Calculated properties

HISS+SOC predicts that caesium hexachloroplumbate(IV) in P-3m1 has a volume of 33 Å³/atom. Experiment gives Cs2PbCl6 (Fm-3m) a volume of 31.57 Å³/atom (diffraction).
r²SCAN gives Au4V in I4/mmm a volume of 17 Å³/atom.
PET-OMat-S (machine-learned potential) predicts that L10 MnPd in P4/mmm (uniaxial strain ∥ [110]: -1.5%) (remark: doubtful: it relaxed to a cell whose proportions differ from the given one's by over 8%) has a Γ-point frequency of the computational cell's topmost phonon branch of 201.7 1/cm, an energy relative to the unstrained structure of -0.014 meV per atom and a longitudinal stress in uniaxial tension (+) or compression (−) of 0.362 GPa.
r²SCAN predicts that CdMgZn2 in I4/mmm (lattice fixed to that of MgAuZn2) has a ⟨d_NN⟩ of 2.792 Å and a mean distance between the cadmium site and the 12 closest atoms of 2.809 Å.
AM05 predicts that Au2Ti in I4/mmm has a net magnetic moment μ of 0.1 μB per atom.
MACE-MPA-0 (machine-learned potential) predicts that Ge2NbSi2Ti3 in Pmmm has a polycrystalline shear modulus in the Voigt-Reuss-Hill approximation of 49.21 GPa, a Young's modulus (Voigt–Reuss–Hill average) of 131.6 GPa, a Poisson's ratio (Voigt–Reuss–Hill average) of 0.337, a polycrystalline longitudinal elastic wave velocity v_l of 5.905 km/s, a transverse elastic wave velocity in the polycrystal of 2.926 km/s and a Debye temperature from elastic wave velocities of 389.5 K.
SevenNet-l3i5 (machine-learned potential) gives Cl6In2LaRb in R3 a volume of 41 Å³/atom.
GGA-PBEsol predicts that LiZrIrPb in F-43m (remark: without LO-TO splitting) has a maximum zone-center phonon frequency (no LO-TO splitting) of 367 1/cm.
MACE-MPA-0 (machine-learned potential) predicts that epsilon1-Cu3Ge in Pmmn has a minimum optical phonon frequency ω_min at the Γ point (imaginary modes negative) of 83.67 1/cm.
BLYP predicts that Ag2CoSn in P63/mmc (remark: doubtful) has a max. atomic spin moment m_s of 0.000 Bohr magnetons.
SevenNet-l3i5 (machine-learned potential) predicts that AlLuSi2 in P-3m1 (remark: without LO-TO splitting) has a maximum zone-center phonon frequency (no LO-TO splitting) of 309 1/cm.
r2SCAN+D3(BJ) gives Nb6Se4TaV in I4mm a mass density of 8.300 g/cm3, a ⟨d_NN⟩ of 2.686 Å, a cell parameter a of 4.746 Å, a lattice parameter c of 19.63 Å, an average distance d_avg from Ta to the 14 nearest atoms of 3.001 Å and an average distance d_avg from V to the 14 nearest atoms of 2.996 Å.
r²SCAN predicts that MnO4Sn2 in P42/mbc (remark: not the ground state) has a ΔE_f of -1.7 eV atom⁻¹.
vdW-DF-cx gives BaGaSnZn2 in I4mm a calculated bandgap of 0.0 eV.
GGA-PBEsol gives Cu2KRbSe2 in P-3m1 a ΔE_f of -0.7 eV atom⁻¹.
r²SCAN predicts that MnO4Sr2 in I4/mmm ((100) in-plane biaxial strain of +1.2%) (remark: not the ground state) has a max. atomic spin moment m_s of 2.569 Bohr magnetons, an energy relative to the unstrained structure of 3.314 meV per atom and a mean in-plane stress (negative in compression) of 3.358 GPa. Measurements on unstrained MnO4Sr2 (K2NiF4 type, I4/mmm) find an ordered moment of 2.42 μB (for Mn, along c, neutron diffraction).
AM05 gives In2O6Sc3Y in C2/m (remark: doubtful: it includes the strain energy of another functional's geometry) a mixing energy relative to YScO2 and InScO2 in the R-3m structure of 23.90 meV per atom.
LDA (VWN) gives C2Ga2MoTa3 in P3m1 a density of states N(E) averaged over approximately E_F ± 0.2 eV of 0.442 states/eV per atom.
GGA-PBEsol gives F4Tl2V in I4/mmm ((001) in-plane biaxial strain of +2.4%) a density of states N(E) averaged over approximately E_F ± 0.2 eV of 0.464 states/eV per atom, a spin polarization around the Fermi energy of 78.56 %, a max. atomic spin moment m_s of 2.143 Bohr magnetons, an energy relative to the unstrained structure of 4.245 meV per atom and a mean in-plane stress (negative in compression) of 1.737 GPa.
GGA-PBEsol gives Mn2OsSn in F-43m (remark: doubtful) a Debye temperature from elastic wave velocities of 376.7 K.
DFT-LDA gives Mn2Si2Y in Fmmm a density of states N(E) averaged over approximately E_F ± 0.4 eV of 0.691 states/eV per atom, a spin polarization around the Fermi energy of -3.09 % and a max. atomic spin moment m_s of 1.802 Bohr magnetons. In experiments on Mn2Si2Y (I4/mmm), the ordered moment is 2.4 μB (for Mn).
GGA-PBEsol predicts that CaPZn in C2/m (ε = +3% along [010], all other strain components zero) has a minimum optical phonon frequency ω_min at the Γ point (imaginary modes negative) of 122.6 1/cm.
r²SCAN gives GaNbO4 in F-43m a volume of 25 Å³/atom. Measurements on GaNbO4 (C2) find a volume of 12.59 Å³/atom (diffraction).
PBEsol+D3(BJ) gives InGaS2 in Pmn21 a hole effective mass (harmonic mean over directions) of 0.445 m0.
SevenNet-0 (machine-learned potential) predicts that OPb5Sb2Te in P4/mmm has a minimum optical phonon frequency ω_min at the Γ point (imaginary modes negative) of -199.8 1/cm.
GGA-PBEsol gives AgCsO2Rb4Te in P4/mmm a volume of 34 Å³/atom.
r²SCAN predicts that MgNbTi2 in P4/mmm (lattice fixed to that of Ti2NbIn) has a ⟨d_NN⟩ of 2.828 Å and a mean distance between the magnesium site and the 14 closest atoms of 3.129 Å.
SG4 gives InLa in Cmcm a ΔE_f of -0.5 eV atom⁻¹.
GGA-PBEsol gives strontium zincate in R-3m ((0001) in-plane biaxial strain of -1.2%) a volume of 18 Å³/atom. As measured, unstrained SrZnO2 (Pnma) has a volume of 13.90 Å³/atom (diffraction).
PBE0 gives Al3AsIn2P4 in R3m a calculated direct band gap of 2.484 eV.
SG4 predicts that CaGe2Mg5O2 in Imm2 has a density of states N(E) averaged over approximately E_F ± 0.4 eV of 0.112 states/eV per atom.
HSE predicts that CuIn3Ni in P3m1 has a density of states N(E) averaged over approximately E_F ± 0.2 eV of 0.176 states/eV per atom.